Formula; Space group; Functional; Remark; Result; experiment
CmPS3; P21/m; r²SCAN+rVV10; the magnetic order is undecided; "maximum local magnetic moment 6.76 μ_B; J_s 0.80 T; energy of the lowest non-ferromagnetic order relative to the ferromagnetic state 0.0 meV per magnetic atom"; -
Cr8B; I4/mmm; r2SCAN meta-GGA; -; "maximum local magnetic moment 2.90 μ_B; J_s 0.09 T; modulus of the electron spin polarization P(E_F) 62 %; energy of the lowest non-ferromagnetic order relative to the ferromagnetic state -244 meV per magnetic atom"; -
CaCeEuYBi2Au2O12; P1; r2SCAN meta-GGA; the magnetic order is undecided; "maximum local magnetic moment 6.06 μ_B; J_s 0.00 T; energy of the lowest non-ferromagnetic order relative to the ferromagnetic state -2 meV per magnetic atom"; -
CuNiO3; R3c; r2SCAN meta-GGA; -; "maximum local magnetic moment 1.42 μ_B; J_s 0.25 T"; -
MnFeSe2I; I41/amd; r²SCAN+rVV10; -; "maximum local magnetic moment 4.19 μ_B; J_s 0.47 T; modulus of the electron spin polarization P(E_F) 15 %; energy of the lowest non-ferromagnetic order relative to the ferromagnetic state -223 meV per magnetic atom"; -
L10 CoNi; P4/mmm; r2SCAN meta-GGA; -; "maximum local magnetic moment 2.00 μ_B; J_s 1.41 T; modulus of the electron spin polarization P(E_F) 57 %; energy of the lowest non-ferromagnetic order relative to the ferromagnetic state 121 meV per magnetic atom"; "Co0.5Ni0.5 (alloy, fcc, Fm-3m): saturation moment per atom = 1.173 μB (298 K); CoNi (alloy, Fm-3m): ordered moment = 1.8 μB (for Co, neutron diffuse scattering)"
LaCrGeO5; C2/c; r2SCAN meta-GGA; -; "maximum local magnetic moment 2.31 μ_B; J_s 0.00 T; energy of the lowest non-ferromagnetic order relative to the ferromagnetic state -17.5 meV per magnetic atom"; -
Cu6CoMo4O16; F-43m; r²SCAN+U; the magnetic order is undecided; "maximum local magnetic moment 2.50 μ_B; J_s 0.03 T; energy of the lowest non-ferromagnetic order relative to the ferromagnetic state 0.0 meV per magnetic atom"; -